{"compound": "RbAgF₂", "space_group": "R3̄m, rhombohedral", "method": "DFT (PBEsol)", "mean atomic volume [Å^3/atom]": 25}
{"compound": "GaAlAsSb", "space_group": "Pmm2, orthorhombic", "method": "r2SCAN meta-GGA", "remark": "doubtful: the pseudopotential, basis or grid may have caused an error", "lowest optical phonon frequency at Γ (imaginary shown as negative) [cm^-1]": 72.94}
{"compound": "MgCdZn2TeSe3", "space_group": "Cm", "method": "r2SCAN meta-GGA", "lowest optical phonon frequency at Γ (imaginary shown as negative) [cm^-1]": 56.40, "mean electronic dielectric constant ε∞": 6.121, "polarization-averaged long-wavelength refractive index": 2.474}
{"compound": "CdIn₄P₄Se", "space_group": "R3m, rhombohedral", "method": "r2SCAN meta-GGA", "ΔHf [eV/atom]": -0.4}
{"compound": "Pd₂AuAl", "space_group": "P4/mmm, tetragonal", "method": "PET-OMat-S (machine-learned potential)", "ΔHf [eV/atom]": -0.6}
{"compound": "TiNi₂Si", "space_group": "Fm3̄m, cubic", "method": "optB88-vdW", "D(E) averaged from about 0.2 eV below to about 0.2 eV above EF [states/eV per atom]": 0.632, "average band velocity magnitude at EF [10⁵ m/s]": 3.042}
{"compound": "Li₂SnGeSe₃S", "space_group": "Cm, monoclinic", "method": "HSE06 hybrid DFT", "ΔHf [eV/atom]": -0.8}
{"compound": "ZnAl₂GeO₆", "space_group": "P3̄m1, trigonal", "method": "MACE-MPA-0+D3(BJ) (machine-learned potential)", "remark": "without LO-TO splitting", "highest-frequency Γ mode without LO–TO splitting [cm^-1]": 811}
{"compound": "BaCaZnBi₂", "space_group": "Cmc2₁, orthorhombic", "method": "PET-OMAD-S+D3(BJ) (machine-learned potential)", "incompressibility [GPa]": 39}
{"compound": "YGe₂TaO₈", "space_group": "I4̄m2, tetragonal", "method": "mTASK", "electron effective mass [m_e]": 2.18}
{"compound": "sphalerite zinc telluride", "method": "DFT (PBEsol)", "mean atomic volume [Å^3/atom]": 28, "observed": "volume 28.22 Å³/atom (diffraction)"}
{"compound": "zinc metatitanate", "space_group": "Cmc2₁, orthorhombic", "system": "+3% uniaxial strain along [010], other dimensions held", "method": "DFT (PBEsol)", "E(ε) − E(0) [meV/atom]": 5.763, "stress along the uniaxial loading direction (positive for tension) [GPa]": 5.657}
{"compound": "Mn2PtGe", "space_group": "P4/mmm", "system": "-3.6% uniaxial strain along [100], other dimensions held", "method": "r2SCAN meta-GGA", "lowest optical phonon frequency at Γ (imaginary shown as negative) [cm^-1]": 111.4}
{"compound": "PbAl₄Sb₄S", "space_group": "R3m, rhombohedral", "method": "DFT (PBEsol)", "remark": "doubtful", "mean electronic dielectric constant ε∞": 11.70, "polarization-averaged long-wavelength refractive index": 3.420}
{"compound": "FeCoS₂", "space_group": "P4̄m2, tetragonal", "method": "DFT-LDA", "lowest optical phonon frequency at Γ (imaginary shown as negative) [cm^-1]": 244.8}
{"compound": "Cr4Ir3Rh", "space_group": "I4/mmm", "method": "PET-OMat-S (machine-learned potential)", "ΔHf [eV/atom]": -0.2}